DFT results

Compound & Space group & Method & Result & observed \\
\hline
sillimanite (Al$_{2}$SiO$_{5}$) & - & HSE06 & atomic volume 10.4 A^3/atom & volume = 10.38 Å³/atom (298 K, diffraction) \\
Sr$_{4}$NiPdCu$_{2}$ & P$\bar{6}$m2 & r²SCAN & atomic volume 31.2 A^3/atom & - \\
MgGe$_{2}$Se$_{2}$ & P$\bar{3}$m1 & r2SCAN+rVV10 & ρ$_{calc}$ 4.63 g/cm3; signed distance to the hull of all other phases (positive above) 13 meV per atom; cohesive energy E$_{c}$ 3.75 eV atom⁻¹ & - \\
Hf$_{2}$CS MAX phase & - & PBEsol & bulk resistivity at room temperature 12.2 uOhm cm & - \\